First-principles data

VB2 (No. 166)
functional: DFT (LDA)
density of electronic states g(E) within roughly 0.2 eV on either side of the Fermi level: 0.487 states/eV per atom
average electron speed at the Fermi level: 4.304 10⁵ m/s

CdHgSTe (No. 160), biaxially strained by -2.4% in the (10-10) plane
functional: DFT (r2SCAN)
V/N: 29.6 Å³ per atom

SrPdRuGe2 (I-4m2)
functional: DFT (r2SCAN)
formation enthalpy: -0.65 eV atom⁻¹

Ca2Ni3Au (No. 166)
functional: vdW-DF-C09
V/N: 16.2 Å³ per atom

La2PtCu (No. 38), biaxially strained by -1.2% in the (100) plane
functional: DFT-PBEsol
calculated band gap: 0.00 eV

WO3 (No. 14)
functional: hybrid DFT (HSE06)
V/N: 13.7 Å³ per atom
expt.: WO3 (P4/nmm): volume = 13.83 Å³/atom (diffraction)

K2PtS2 (No. 71)
functional: DFT-PBEsol
minimum optical phonon frequency ω_min at the Γ point (imaginary modes negative): 89.17 1/cm
relative permittivity ε_r (electronic contribution, averaged over directions): 5.582
n_∞ (orientational average): 2.363

TiNi3 (No. 221), in the TiRh3 lattice
functional: DFT-PBEsol
density of electronic states g(E) within roughly 0.2 eV on either side of the Fermi level: 0.835 states/eV per atom
average electron speed at the Fermi level: 1.316 10⁵ m/s
highest spin moment of any atom: 0.000 Bohr magnetons

CsOsF6 (No. 166), applied [1-100]–[11-20] shear of +2.4%
functional: MACE-MPA-0 (machine-learned potential)
remark: without LO-TO splitting
top zone-centre optical mode: 637 1/cm

RuIr2 (No. 139), in the RuPt2 lattice
functional: DFT (r2SCAN)
density of electronic states g(E) within roughly 0.2 eV on either side of the Fermi level: 0.873 states/eV per atom
average electron speed at the Fermi level: 6.293 10⁵ m/s
free-carrier plasma energy averaged over all directions: 8.764 eV
ħω_p,ab: 9.151 eV
c-axis Drude plasma frequency: 7.934 eV
mean ρ_0 × λ over crystal directions: 4.832 10⁻¹⁶ Ω m²

VRuPt2 (No. 123), in the VFePt2 lattice
functional: r²SCAN+rVV10
density of electronic states g(E) within roughly 0.2 eV on either side of the Fermi level: 0.974 states/eV per atom
average electron speed at the Fermi level: 3.122 10⁵ m/s

WMo2Mn (No. 216)
functional: DFT (r2SCAN)
density of electronic states g(E) within roughly 0.2 eV on either side of the Fermi level: 0.867 states/eV per atom
average electron speed at the Fermi level: 3.326 10⁵ m/s

IO2F (Cc)
functional: HSE06+D3(BJ)
remark: doubtful: it relaxed to a cell whose proportions differ from the given one's by over 8%
formation enthalpy: -0.69 eV atom⁻¹

CuHf2As3 (No. 115), in the CuHf2Sb3 lattice
functional: DFT-PBEsol
remark: without LO-TO splitting
top zone-centre optical mode: 157 1/cm

NaAg4Cl5 (No. 139), uniaxially strained by -0.75% along [001]
functional: GFN1-xTB (tight binding)
calculated band gap: 2.09 eV

Fr2CdH4 (No. 139)
functional: SOGGA
CBM effective mass: 0.28 m0

Rh2CuZn3 (No. 65)
functional: revTPSS
remark: doubtful: it includes the strain energy of another functional's geometry
formation enthalpy: -0.37 eV atom⁻¹

Ga5Al3TeSe7 (P3m1), -2.25% biaxial strain in the (0001) plane, other dimensions held
functional: r²SCAN+D3(BJ)
total energy per atom referenced to zero strain: 10.58 meV atom⁻¹
average in-plane normal stress (+ tensile, − compressive): -3.116 GPa

YAu2Ge2 (No. 139), 9 GPa
functional: PET-OMat-S (machine-learned potential)
V/N: 18.7 Å³ per atom

Zn2Cd5Te7 (No. 44)
functional: DFT-PBEsol
formation enthalpy: -0.38 eV atom⁻¹

ordered Sn0.5Ge0.5As (No. 8)
functional: rVV10
formation enthalpy: -0.03 eV atom⁻¹

Ca6SnO8 (No. 225)
functional: DFT-PBEsol
V/N: 14.2 Å³ per atom

FrK2F3 (P-3m1), -1.2% uniaxial strain along [0001]
functional: SG4
total energy per atom referenced to zero strain: 0.409 meV atom⁻¹
stress along the uniaxial loading direction (positive for tension): -0.349 GPa

Ba2SrPbS4 (P2/m)
functional: DFT (r2SCAN)
formation enthalpy: -2.01 eV atom⁻¹

CdInAsS (No. 160), uniaxially strained by +1.5% along [0001]
functional: DFT (r2SCAN)
total energy per atom referenced to zero strain: 1.485 meV atom⁻¹
stress along the uniaxial loading direction (positive for tension): 1.262 GPa

SrCu3O4 (Cmmm)
functional: MACE-MPA-0 (machine-learned potential)
V/N: 13.8 Å³ per atom

VFeO3 (No. 161)
functional: DFT (LDA)
remark: doubtful: it includes the strain energy of another functional's geometry
formation enthalpy: -2.08 eV atom⁻¹

SrMg2Bi2 (No. 139), biaxially strained by +1% in the (001) plane
functional: SevenNet-l3i5+D3(BJ) (machine-learned potential)
minimum optical phonon frequency ω_min at the Γ point (imaginary modes negative): 32.66 1/cm

Rb2AuH5 (No. 107)
functional: HISS
calculated band gap: 2.91 eV

SnSi5 (No. 36), in the GeSi5 lattice
functional: HSEsol
calculated band gap: 0.63 eV

Ti2Ge (I4/mcm), on the lattice of Hf2Ge
functional: r²SCAN+SOC
density of electronic states g(E) within roughly 0.2 eV on either side of the Fermi level: 0.611 states/eV per atom

ordered MgTe0.75Se0.25 (No. 221)
functional: DFT-PBEsol
alloy formation enthalpy from the Fm-3m parent compounds MgSe and MgTe: 37.01 meV atom⁻¹